{"compound": "orthorhombic TiSiO4", "space_group": "#65", "system": "ε_biax = +0.5% in the (001) plane", "method": "hybrid DFT (HSE06)", "theoretical VBM–CBM gap [eV]": 2.7}
{"compound": "rock-salt SnSb", "space_group": "Fm-3m", "system": "+2% uniaxial strain along [111]", "method": "DFT-PBE", "remark": "doubtful", "uniaxial stress (tension positive) [GPa]": 0.465}
{"compound": "cubic Sn", "space_group": "#225", "method": "DFT-PBEsol", "electronic density of states near the Fermi level (within about 0.2 eV) [states/eV per atom]": 0.534, "⟨v_F⟩ [10⁵ m/s]": 14.81, "total energy with respect to the P63/mmc structure [meV per atom]": -15.15}
{"compound": "cubic MgCdAl4O8", "space_group": "#216", "method": "DFT-PBEsol", "mass per unit volume [g cm⁻³]": 4.390, "average nearest-neighbor distance [Å]": 1.944, "a-axis lattice constant [Å]": 8.261, "Cd-site bond length averaged over the 4 nearest neighbours [Å]": 2.074}
{"compound": "Mn3Ru3AsP2", "space_group": "P-62m", "method": "DFT-PBE", "mass per unit volume [g cm⁻³]": 8.023, "average nearest-neighbor distance [Å]": 2.436, "a-axis lattice constant [Å]": 6.282, "cell length c [Å]": 3.663, "Ru-site bond length averaged over the 12 nearest neighbours [Å]": 2.716}
{"compound": "trigonal Sc2YN3", "space_group": "#164", "method": "DFT-PBEsol", "mass per unit volume [g cm⁻³]": 5.019, "average nearest-neighbor distance [Å]": 2.285, "a-axis lattice constant [Å]": 3.254, "cell length c [Å]": 15.94, "Y-site bond length averaged over the 6 nearest neighbours [Å]": 2.366}
{"compound": "cubic perovskite SrRuO3", "method": "DFT (LDA)", "electronic density of states near the Fermi level (within about 0.2 eV) [states/eV per atom]": 0.822, "spin polarization around the Fermi energy [%]": 11.38, "largest atomic spin magnetic moment [μ_B]": 0.599, "experimental value": "SrRuO3 (Pnma): ordered moment = 1.4 μB (for Ru, neutron powder diffraction)"}
{"compound": "orthorhombic Li2CoC2O6", "space_group": "#43", "method": "DFT (r2SCAN)", "net magnetic moment μ [μ_B/atom]": 0.0}
{"compound": "Y2TeO6", "space_group": "R-3", "method": "MACE-MPA-0 (machine-learned potential)", "E_form [eV per atom]": -2.6}
{"compound": "cubic LiH", "space_group": "#225", "system": "under +5.4% shear between [110] and [001]", "method": "DFT-PBEsol", "average nearest-neighbor distance [Å]": 1.987, "min. H–1NN distance [Å]": 1.987, "largest H–ligand distance in the first coordination shell [Å]": 1.987}
{"compound": "In8Se5S3", "space_group": "Pm", "method": "DFT (LDA)", "theoretical E_g^dir [eV]": 0.354}
{"compound": "CuSbSe2", "space_group": "Immm", "method": "PBE+D3(BJ)", "average volume per atom [Å^3/atom]": 27}
{"compound": "orthorhombic YScInN3", "space_group": "#63", "method": "DFT-PBE", "mass per unit volume [g cm⁻³]": 6.095, "average nearest-neighbor distance [Å]": 2.267, "a-axis lattice constant [Å]": 4.754, "b lattice parameter [Å]": 14.08, "cell length c [Å]": 4.732}
{"compound": "rock-salt GaAs", "space_group": "Fm-3m", "system": "on the lattice of AlAs", "method": "DFT-PBEsol", "electronic density of states near the Fermi level (within about 0.2 eV) [states/eV per atom]": 0.520, "⟨v_F⟩ [10⁵ m/s]": 9.641}
{"compound": "orthorhombic Cu3CSe", "space_group": "#47", "system": "+1% strain applied along the [100] axis", "method": "PBE+D3(BJ)", "theoretical VBM–CBM gap [eV]": 0.0}
{"compound": "Bi", "space_group": "P4/nmm", "method": "rSCAN", "remark": "doubtful", "electronic density of states near the Fermi level (within about 0.2 eV) [states/eV per atom]": 0.631, "total energy with respect to the Pm-3m structure [meV per atom]": -14.76}